First-principles data

compound	space group	system	expt.	functional	result
CsPt2P2	I4/mmm	-	-	DFT-r2SCAN	mass density 7.91 g/cm³; formation energy ΔE_cp relative to the most competing phases 129 meV per atom; cohesive energy 4.34 eV per atom; density of states at the Fermi energy 0.40 per eV per atom
LiSi2N3	Cmc21	-	band gap = 6.4 eV (powder)	DFT-HSE06	calculated bandgap 6.5 eV
AlN–GaN alloy (6% GaN) doped with Mg to 10^16.2 cm⁻³ and grown at 1200 °C at anion share 1	-	-	-	VASP (PBEsol with hybrid band edges)	acceptor ionization energy 1.18 eV
ZrCl	R-3m	-	volume = 22.37 Å³/atom (diffraction)	vdW-DF-cx	mean atomic volume 22 Å³ per atom
Lu2Te3	R-3	-	-	r²SCAN+rVV10	ΔE_f -1.5 eV per atom
InP layer with thickness d = 1.4 µm and doping N = 2·10¹⁶ cm⁻³	-	-	-	DFT-PBEsol	energy relative to the constituent binaries 0.0 meV per atom
Pt2In3	P-3m1	-	-	r²SCAN+rVV10	mass density 12.29 g/cm³; formation energy ΔE_cp relative to the most competing phases 0 meV per atom; cohesive energy 4.63 eV per atom; density of states at the Fermi energy 0.20 per eV per atom
Zn3Be2Te5	Imm2	-	-	DFT-HSE06	mean atomic volume 26 Å³ per atom
La3RuIn	Pm-3m	-	-	DFT-r2SCAN	mass density 6.46 g/cm³; formation energy ΔE_cp relative to the most competing phases 81 meV per atom; cohesive energy 4.52 eV per atom; density of states at the Fermi energy 0.88 per eV per atom
LiSbClF5	P1	-	-	r²SCAN+rVV10	calculated bandgap 4.2 eV
ScSi	I41/amd	-	-	DFT-r2SCAN	surface energy of the most stable facet and termination 1.22 J/m2; work function of the most stable termination of the lowest-energy surface 2.56 eV
MgAu2I4	I41/a	-	-	r²SCAN+rVV10	ΔE_f -0.5 eV per atom
SrNbN2	R-3m	-	-	DFT-r2SCAN	ΔE_f -1.2 eV per atom
KAgSc2S4	R3m	-	-	DFT-r2SCAN	mass density 3.45 g/cm³; cohesive energy 4.67 eV per atom
Rb5H4Cl	P4/m	-	-	r²SCAN+rVV10	ΔE_f -0.6 eV per atom
FeSi4P4	P1	(101) facet	-	r²SCAN+rVV10	semilocal EA 4.16 eV; semilocal ionisation potential IP = E_vac − E_V 5.44 eV
NaAs4O6Cl	P6/mmm	-	-	optB86b-vdW	ΔE_f -1.4 eV per atom
AgCdSb2O7	Imma	-	-	DFT-r2SCAN	ΔE_f -1.3 eV per atom
Rh4Hg2B3	Amm2	-	-	r²SCAN+rVV10	magnetic moment per atom 0.0 μ_B/atom
+0.5%-strained Ir/Co3/Cu1/Ag1 multilayer	-	-	-	Quantum ESPRESSO (ultrasoft)	work function W 4.62 eV; cap work of separation 3.81 J/m2
EuMo6S8	R-3	-	-	DFT-r2SCAN	calculated bandgap 0.0 eV
NaCaAs	Pnma	-	-	DFT-HSE06	calculated bandgap 1.9 eV
La2Pt2Cd	P4/mbm	(201) facet	-	DFT-PBE	work function φ 3.0 eV
BaSrPd2	Fm-3m	(211) facet	-	DFT-r2SCAN	work function φ 2.5 eV